{"compound": "rock salt indium monotelluride", "system": "point defect As(In), 6.25% As", "method": "DFT-r2SCAN", "remark": "doubtful: this method may have relaxed the cell to another structure than the given one", "electronic density of states near the Fermi level (within about 0.4 eV) [states/eV per atom]": 0.421}
{"compound": "potassium pyrovanadate", "space_group": "C2/m, monoclinic", "method": "DFT-HSE06", "lattice parameter a [Å]": 10.34, "cell length b [Å]": 6.261, "c-axis lattice parameter [Å]": 7.275, "lattice angle β of the conventional cell [°]": 101.5, "measured": "a = 10.222, b = 6.231, c = 7.282 Å (powder X-ray diffraction, on the paper's own axes)"}